According to r²SCAN+rVV10, Mn2CrO6 (space group C2/m) has a largest atomic moment of 2.45 μB, a magnetisation of 0.28 T, a size of the spin polarisation at Fermi level of 100 % and a lead of parallel spins over the best other order of -37 meV per magnetic atom.
At the r²SCAN+U level, manganese(IV) oxyhydroxide (space group C2/m) shows a largest atomic moment of 2.49 μB, a magnetisation of 0.00 T and a lead of parallel spins over the best other order of -8.3 meV per magnetic atom.
At the r²SCAN+U+rVV10 level, GaMoI2Br4 (space group Pmma) shows a largest atomic moment of 2.25 μB, a magnetisation of 0.00 T and a lead of parallel spins over the best other order of -173 meV per magnetic atom.
At the r2SCAN meta-GGA level, Ag(AsF6)F (space group P2_1/m) shows a largest atomic moment of 0.47 μB, a magnetisation of 0.00 T and a lead of parallel spins over the best other order of -76 meV per magnetic atom.
At the r2SCAN meta-GGA level, rubidium ferrite (space group I-42d) shows a largest atomic moment of 3.49 μB, a magnetisation of 0.00 T and a lead of parallel spins over the best other order of -464 meV per magnetic atom. Experiment gives RbFeO2 (Pbca) an ordered moment of 3.925 μB (for Fe, neutron powder diffraction).
According to r2SCAN meta-GGA, LiCoIn2 (space group Fm-3m) has a largest atomic moment of 1.16 μB, a magnetisation of 0.00 T, a size of the spin polarisation at Fermi level of 0.0 % and a lead of parallel spins over the best other order of -54 meV per magnetic atom.
At the r2SCAN meta-GGA level, EuAs2O4 (space group Aea2) (remark: the magnetic order is undecided) shows a largest atomic moment of 6.63 μB, a magnetisation of 0.00 T, a size of the spin polarisation at Fermi level of 0.0 % and a lead of parallel spins over the best other order of -1 meV per magnetic atom.
At the r2SCAN meta-GGA level, LaVOSe2 (space group C2/m) shows a largest atomic moment of 1.86 μB, a magnetisation of 0.00 T, a size of the spin polarisation at Fermi level of 0.0 % and a lead of parallel spins over the best other order of -65 meV per magnetic atom.
At the DFT (PBE) level, NiPt2Zn (space group I4/mmm) shows a largest atomic moment of 0.78 μB, a magnetisation of 0.23 T, a size of the spin polarisation at Fermi level of 70 % and a lead of parallel spins over the best other order of 2 meV per magnetic atom.
According to r2SCAN meta-GGA, Zr2Co3Al (space group P-3m1) has a largest atomic moment of 1.19 μB, a magnetisation of 0.26 T, a size of the spin polarisation at Fermi level of 89 % and a lead of parallel spins over the best other order of 45 meV per magnetic atom.
According to r2SCAN meta-GGA, Zr2V3Fe (space group P6_3/mmc) has a largest atomic moment of 2.04 μB, a magnetisation of 0.00 T and a size of the spin polarisation at Fermi level of 0.0 %.
According to r²SCAN+U, Cs3NiO2(O2)2 (space group C2/c) has a largest atomic moment of 0.81 μB, a magnetisation of 0.00 T and a lead of parallel spins over the best other order of -3 meV per magnetic atom.
According to r²SCAN+rVV10, eta-manganese(II) nitride has a largest atomic moment of 3.36 μB, a magnetisation of 0.00 T, a size of the spin polarisation at Fermi level of 0.0 % and a lead of parallel spins over the best other order of -258 meV per magnetic atom. Measurements on Mn3N2 (I4/mmm) find an ordered moment of 3.4 μB (for Mn, 11 K, neutron powder diffraction).
At the DFT (PBE) level, La5Sn3 (space group I4/mcm) shows a largest atomic moment of 0.09 μB, a magnetisation of 0.05 T, a size of the spin polarisation at Fermi level of 24 % and a lead of parallel spins over the best other order of 3 meV per magnetic atom.
According to r2SCAN meta-GGA, MnRuIrGa (space group F-43m) has a largest atomic moment of 3.45 μB, a magnetisation of 0.00 T, a size of the spin polarisation at Fermi level of 0.0 % and a lead of parallel spins over the best other order of -103 meV per magnetic atom.
According to r2SCAN meta-GGA, CuFeS2 (space group P-42m) has a largest atomic moment of 3.34 μB, a magnetisation of 0.00 T and a lead of parallel spins over the best other order of -437.7 meV per magnetic atom. Experiment gives CuFeS2 (chalcopyrite, tetragonal, I-42d) an ordered moment of 3.85 μB (for Fe, powder neutron diffraction).
According to r²SCAN+rVV10, Ru2FeAl (space group Fm-3m) has a largest atomic moment of 3.10 μB, a magnetisation of 0.00 T, a size of the spin polarisation at Fermi level of 0.0 % and a lead of parallel spins over the best other order of -51 meV per magnetic atom.
According to r²SCAN+U, CuFeCl6 (space group P2/m) has a largest atomic moment of 4.05 μB, a magnetisation of 0.00 T and a lead of parallel spins over the best other order of -4 meV per magnetic atom.
At the DFT (PBE) level, La2Cu2O5 (space group Pbam) shows a largest atomic moment of 0.32 μB, a magnetisation of 0.00 T and a lead of parallel spins over the best other order of -18 meV per magnetic atom.
According to DFT (PBE), NdCu2O4 (space group C2/c) (remark: 4f moments left out) has a largest atomic moment of 0.39 μB, a magnetisation of 0.00 T, a size of the spin polarisation at Fermi level of 0.0 % and a lead of parallel spins over the best other order of -1 meV per magnetic atom.
According to r²SCAN+rVV10, Cs4K2Ni2O7 (space group P-1) has a largest atomic moment of 1.87 μB, a magnetisation of 0.00 T and a lead of parallel spins over the best other order of -156 meV per magnetic atom.
According to r²SCAN+U, AgFe2OF5 (space group Imm2) has a largest atomic moment of 3.86 μB, a magnetisation of 0.00 T and a lead of parallel spins over the best other order of -208 meV per magnetic atom.
At the r2SCAN meta-GGA level, K3BaFeO3 (space group Cmcm) shows a largest atomic moment of 2.49 μB, a magnetisation of 0.00 T and a lead of parallel spins over the best other order of -5.7 meV per magnetic atom.
At the r²SCAN+U level, MoTcO5 (space group Pnma) shows a largest atomic moment of 1.19 μB, a magnetisation of 0.00 T and a lead of parallel spins over the best other order of -154 meV per magnetic atom.
According to r2SCAN meta-GGA, EuThB4C4 (space group P4/m) has a largest atomic moment of 6.65 μB, a magnetisation of 0.00 T, a size of the spin polarisation at Fermi level of 0.0 % and a lead of parallel spins over the best other order of -7 meV per magnetic atom.
According to r2SCAN meta-GGA, LiNiAc2O6 (space group Fm-3m) has a largest atomic moment of 0.15 μB, a magnetisation of 0.10 T, a size of the spin polarisation at Fermi level of 97 % and a lead of parallel spins over the best other order of 5 meV per magnetic atom.
According to r2SCAN meta-GGA, Mg2MnGe2 (space group Cmcm) has a largest atomic moment of 3.57 μB, a magnetisation of 0.00 T, a size of the spin polarisation at Fermi level of 0.0 % and a lead of parallel spins over the best other order of -96 meV per magnetic atom.
At the r2SCAN meta-GGA level, colquiriite-type LiCaVF6 (space group P-31c) (remark: the magnetic order is undecided) shows a largest atomic moment of 1.53 μB, a magnetisation of 0.21 T and a lead of parallel spins over the best other order of 0.0 meV per magnetic atom.
At the r²SCAN+U level, rubidium tetrachloroferrate(III) (space group I-42m) shows a largest atomic moment of 3.91 μB, a magnetisation of 0.29 T and a lead of parallel spins over the best other order of 1 meV per magnetic atom.
According to r2SCAN meta-GGA, Eu(OH)Br2 (space group P2_1/m) (remark: the magnetic order is undecided) has a largest atomic moment of 6.14 μB, a magnetisation of 0.64 T, a size of the spin polarisation at Fermi level of 99 % and a lead of parallel spins over the best other order of 1 meV per magnetic atom.
According to r2SCAN meta-GGA, Cu2MgO3 (space group Pmmn) has a largest atomic moment of 0.56 μB, a magnetisation of 0.00 T and a lead of parallel spins over the best other order of -115 meV per magnetic atom. In the lab, it shows an ordered moment of 0.32 μB (for Cu, very low temperature).
According to HSE06 hybrid DFT, LiMnP (space group Pnma) has a largest atomic moment of 4.08 μB and a magnetisation of 0.00 T.